Simulation summary

Calculations on SrAuSi (P-6m2, no. 187) with rev-vdW-DF2 (remark: without LO-TO splitting) yield a highest zone-center phonon frequency of 283 cm⁻¹.
With SevenNet-l3i5 (machine-learned potential), we obtain for Nb4B2SnP (P-6m2) a lowest optical phonon at the zone centre (negative if imaginary) of 76.84 cm⁻¹.
Calculations on Ta2TiVSi4 (Pmm2) with OFR2 yield a volume of 15 Å³ per atom.
Calculations on BaSrAu4 (P6/mmm, no. 191) with PBEsol yield a bulk modulus of 56 GPa.
Calculations on half-Heusler HfPdSn (under 1.5 GPa) with r²SCANh yield a calculated smallest direct gap of 2.006 eV.
With r²SCAN, we obtain for Cd3PBrI2 (Pm) (-1.5% uniaxial strain along [010]) (remark: without LO-TO splitting) a highest zone-center phonon frequency of 346 cm⁻¹.
With r²SCAN, we obtain for CsRbHfCl2I4 (Cm, no. 8) a density of 4.500 g/cm³, a mean distance to the nearest neighbour of 2.883 Å, a lattice constant a of 13.25 Å, a lattice constant b of 8.226 Å, a lattice constant c of 6.678 Å and a β of the conventional cell of 98.43 °.
With GAM, we obtain for ScRuNiGa (F-43m, no. 216) (cell parameters taken from ScRuNiAl) a lowest optical phonon at the zone centre (negative if imaginary) of 200.6 cm⁻¹.
Calculations on LiCo2GaS4 (I-42m) with mBJ yield a largest spin moment on one atom of 2.566 μB.
Calculations on SrPb5Se6 (C2/m, no. 12) with PBEsol yield a lowest optical phonon at the zone centre (negative if imaginary) of 46.72 cm⁻¹.
With LDA, we obtain for Ti5Al2 (C2/m, no. 12) (under 6 GPa) a density of states within about 0.2 eV of the Fermi level of 0.981 states/eV per atom.
With r²SCAN, we obtain for CsNaPdH2 (I4mm, no. 107) (ε_biax = -0.75% in the (001) plane) a volume of 22 Å³ per atom.
Calculations on CuAl2-type Ta2Ni (ε_biax = -3% in the (001) plane) with r²SCAN yield a lattice constant a of 6.003 Å, a lattice constant c of 4.953 Å, a density of 15.65 g/cm³, a mean distance to the nearest neighbour of 2.542 Å, a shortest distance from Ni to its first shell of neighbours of 2.476 Å and a longest distance from Ni to its first shell of neighbours of 2.575 Å. In experiments on unstrained Ta2Ni (I4/mcm), a = 6.197, c = 4.86 Å (diffraction).
Calculations on HfTiSn2C4 (P3m1) (-2% biaxial strain in the (11-20) plane) with WC yield a calculated smallest direct gap of 1.109 eV.
With HSE06+BSE, we obtain for BiNbO4 (C2/c, no. 15) (ε_biax = +1% in the (001) plane) a binding energy of the lowest direct exciton of 0.346 eV, an energy of the lowest bright exciton of 3.603 eV and a refractive index at 589 nm with excitons of 2.602.
With HSE06, we obtain for Sr2AgZn (P4/mmm, no. 123) a calculated band gap of 0.0 eV.
Calculations on RbMgInBr6 (P312) with PBEsol yield a lowest optical phonon at the zone centre (negative if imaginary) of 39.09 cm⁻¹, a mean electronic relative permittivity of 3.165, a long-wavelength refractive index (mean over directions) of 1.779 and a birefringence (extraordinary less ordinary index) of -0.155.
With HSE12s, we obtain for TaIr (Cmmm, no. 65) (cell parameters taken from VIr) (remark: without LO-TO splitting) a highest zone-center phonon frequency of 285 cm⁻¹.
Calculations on CoPt4 (I4/m, no. 87) with PBEsol+DMFT yield a largest lasting moment of a d shell in the paramagnet of 1.651 μB, a largest instantaneous moment of a d shell of 1.923 μB and a mass enhancement of the quasiparticles of 2.797.
Calculations on Ba2SCl2 (P-3m1) with HSE06+D3 yield a calculated smallest direct gap of 4.531 eV.
With r²SCAN, we obtain for V (Im-3m, no. 229) (+1.5% uniaxial deformation along [111]) a resistivity times mean free path, ρλ (along c) of 3.401 10⁻¹⁶ Ω m², an energy relative to the unstrained cell of 0.798 meV/atom and a uniaxial stress, positive in tension of 0.935 GPa.
With r²SCAN, we obtain for Ga2AlBSb4 (P3m1) (-1% biaxial strain in the (0001) plane) a lattice constant a of 4.132 Å, a lattice constant c of 13.98 Å, a density of 5.336 g/cm³, a mean distance to the nearest neighbour of 2.506 Å, a shortest distance from Ga to its first shell of neighbours of 2.583 Å and a longest distance from Ga to its first shell of neighbours of 2.652 Å.
With HSE06, we obtain for Cs2SrZnBi2 (P-4m2, no. 115) a volume of 43 Å³ per atom.
Calculations on GaAlN2 (P4/mmm, no. 123) (-1.5% uniaxial deformation along [100]) with PET-MAD-S 1.6+D3(BJ) (machine-learned potential) yield a volume of 9 Å³ per atom.
With HSE06, we obtain for Cd5ZnSSe5 (R3, no. 146) (ε_biax = +0.5% in the (0001) plane) a calculated band gap of 1.8 eV.
Calculations on Ag3Cd2BiO6 (C2/m, no. 12) (ε_biax = -1% in the (010) plane) with HSE06 (remark: doubtful) yield a calculated smallest direct gap of 0.912 eV.
With HSE06, we obtain for Cu2ZnSnS4 (I-4) (+3% uniaxial strain along [001], other dimensions held) a lowest optical phonon at the zone centre (negative if imaginary) of 75.60 cm⁻¹.
With GFN1-xTB (tight binding), we obtain for Zr2Se (P63/mmc, no. 194) (remark: doubtful: it relaxed to a cell whose proportions differ from the given one's by over 8%) a density of states within about 0.2 eV of the Fermi level of 4.017 states/eV per atom.
With r²SCAN, we obtain for Pb3Nb2O8 (R-3m, no. 166) a volume of 16 Å³ per atom.
Calculations on CsKPdCl4 (Pmmm, no. 47) (ε_biax = -1.5% in the (001) plane) with PBEsol yield an energy relative to the unstrained cell of 1.228 meV/atom and a mean in-plane stress, positive in tension of -0.418 GPa.
With LDA, we obtain for Mo3S3Se2Te (P3m1, no. 156) ([1-100] axis strained by +1.6%, remaining dimensions unchanged) an energy relative to the unstrained cell of 2.921 meV/atom and a uniaxial stress, positive in tension of 3.029 GPa.
Calculations on Ga4As2BiP (I-4) (-0.8% biaxial strain in the (110) plane) with r²SCAN yield a lowest optical phonon at the zone centre (negative if imaginary) of 65.32 cm⁻¹.